First-principles data

Q: What does GGA-PBEsol give for NaH$_{6}$PO$_{6}$ (P2$_{1}$2$_{1}$2$_{1}$)?
A: The static dielectric constant is 6.

Q: What does GGA-PBEsol give for CdZnO$_{2}$ (I4$_{1}$/amd) (at 5 GPa)?
A: The density of states within about 0.2 eV of the Fermi level is 0.098 states/eV per atom.

Q: What does r2SCAN meta-GGA give for BaCu3O4 (Cmmm) (+2.25% uniaxial strain along [001])?
A: The lattice constant a is 5.508 Å, the lattice constant b is 10.97 Å, the lattice constant c is 4.033 Å, the density is 5.341 g/cm³, the mean distance to the nearest neighbour is 2.036 Å and the shortest distance from Ba to its first shell of neighbours is 2.832 Å.
When BaCu3O4 (Cmmm) is measured, a = 5.5, b = 10.98, c = 3.92 Å (diffraction, on the paper's own axes).

Q: What does PET-OMat-S (machine-learned potential) give for NdBiTe (P4/nmm)?
A: The volume is 32 Å³/atom.

Task: estimate the GGA-PBEsol result for Ni$_{7}$CoIn$_{4}$ (P-6m2).
Answer: net magnetic moment 0.1 μB/atom

Q: What does r2SCAN meta-GGA give for copper gallium diselenide (CuGaSe$_{2}$) (P4$_{2}$/m)?
A: The volume is 28 Å³/atom.
When CuGaSe2 (I-42d) is measured, the volume is 21.76 Å³/atom (293 K, diffraction).

Task: estimate the MACE-MPA-0 (machine-learned potential) result for Ga$_{5}$AlB$_{2}$N$_{8}$ (P3m1).
Answer: volume 10 Å³/atom

Task: estimate the LAK result for 2H-WTe2 (P63/mmc) (at 1 GPa).
Answer: hole mass (harmonic mean over directions) 0.447 m_e and median energy of the optical transitions 3.772 eV

Q: What does r2SCAN meta-GGA give for lanthanum oxide (La$_{2}$O$_{3}$) (Pnma) (+0.5% biaxial strain parallel to (100))?
A: The longest distance from O to its first shell of neighbours is 2.790 Å and the strain normal to the (100) plane is -0.425 %.

Q: What does GGA-PBEsol give for ZrMo$_{2}$ (Fd-3m) (in the ZrCo$_{2}$ lattice) (remark: without LO-TO splitting)?
A: The highest zone-center phonon frequency is 558 cm-1.

Q: What does PBEsol+DMFT give for W$_{4}$Ni (I4/m)?
A: The largest lasting moment of a d shell in the paramagnet is 0.108 μB, the largest instantaneous moment of a d shell is 1.082 μB and the mass enhancement of the quasiparticles is 1.109.

Q: What does r2SCAN meta-GGA give for CsKLaBiTe$_{4}$ (P2/m) (remark: doubtful)?
A: The mean electron effective mass is 0.26 m_e.